DFT results

the study of a defect (r2SCAN+rVV10, along one configuration coordinate) gives an arsenic dopant on a sulfur site (As_S) in HgCd3S4 in No. 215 a full width at half maximum of the defect emission at 300 K of 0.32 eV and a Huang-Rhys factor of the defect of 16.0. r2SCAN gives Hf2Ta2C3 in No. 12 a formation enthalpy of -0.88 eV per atom. r2SCAN gives the (0001) facet of Lu5Si3C in No. 193 a work function φ of 2.68 eV. RPBE gives the (110) facet of B2 ScZn in No. 221 a nitrogen adsorption energy calculated with the RPBE functional of -1.80 eV. HSE06 gives Cd6MnO8 in Fm-3m a theoretical direct band gap of 1.70 eV. r2SCAN gives the (210) facet of PbBi2O6 in No. 136 an E_surf of 0.67 J m-2. r2SCAN gives the (0001) surface of Zr3Co8Al in R3m an E_surf of 2.22 J m-2. r2SCAN+rVV10 gives Tl2Te5O13 in No. 2 a magnetization M of 0.00 μ_B/atom. r2SCAN+rVV10 gives Mg(IO3)2 in No. 143 a G of 29 GPa and a tensile modulus of 72 GPa. a fit to the RPA's screening (on r2SCAN's bands) gives YAlGeO5 in No. 55 a reciprocal screening length of 1.47 Å⁻¹. r2SCAN predicts that BaZn(CO3)2 in No. 148 has a formation enthalpy of -1.99 eV per atom. In experiments on BaSiN2 (Cmce), the optical gap is 4.1 eV (roughly, at an unstated temperature) and the band gap is 4.1 eV (powder, diffuse reflectance). HSE06 predicts that BaSiN2 in No. 64 has a theoretical direct band gap of 4.28 eV and a theoretical energy gap including spin-orbit interaction of 4.13 eV. r2SCAN predicts that Mn6Ni16Si7 G-phase has a formation enthalpy of -0.52 eV per atom. r2SCAN predicts that a neutral missing copper atom (v_Cu) in stannite-type CuZn2InS4 (μ_Cu at the Cu-rich limit) has a defect formation enthalpy ΔH_f of 0.92 eV. DD-RSH-CAM with spin-orbit coupling predicts that Ba2Y2O5 in No. 12 has a theoretical VBM–CBM gap of 5.71 eV. HSE06 predicts that Ca5V3O13 in No. 176 has a theoretical direct band gap of 3.45 eV. a learned potential, on slabs that it relaxed and DFT didn't predicts that Ca4CoO6 in No. 167 has an average surface energy of the equilibrium crystal shape from slabs relaxed with a machine-learned potential rather than DFT of 1.27 J m-2, a surface area share of the dominant form in the equilibrium morphology (slabs relaxed by ML potential, not DFT) of 41 %, a flatness of the equilibrium crystal shape from slabs relaxed with a machine-learning potential rather than DFT of 1, an elongation of the equilibrium crystal shape from slabs relaxed with a machine-learned potential rather than DFT of 1.267 and a Wulff particle sphericity Ψ (surface slabs relaxed by a machine-learning force field, not DFT) of 0.94. PBEsol gives Mo3Cr3C in Fd-3m a magnetization M of 0.00 μ_B/atom. r2SCAN gives the (110) facet of Bi2MgSnO6 in No. 14 an E_surf of 0.94 J m-2. Experiment gives Na2W2O7 (Cmce) a formation enthalpy of -574.8 kcal/mol, or -2.266 eV/atom (298 K). r2SCAN predicts that Na2W2O7 in No. 36 has a formation enthalpy of -2.33 eV per atom. r2SCAN gives Al2SiS in No. 122 a formation enthalpy of -0.44 eV per atom. r2SCAN predicts that interstitial Br in Zr3GaO in Cmcm has a volume occupied by a single inserted Br atom of 31.7 Å3 and a difference in total cell magnetic moment (with minus without one interstitial Br atom) of 0.00 μ_B. r2SCAN+rVV10 gives HfBr in No. 166 (remark: without spin-orbit coupling) a theoretical VBM–CBM gap of 0.00 eV. revTPSS predicts that fluorine at an interstitial site (F_i) in CrB-type ScSi in No. 63 has a binding energy E_b of one inserted F atom of 3.10 eV, a volume occupied by a single inserted F atom of 7.6 Å3 and a difference in total cell magnetic moment (with minus without one interstitial F atom) of 0.00 μ_B.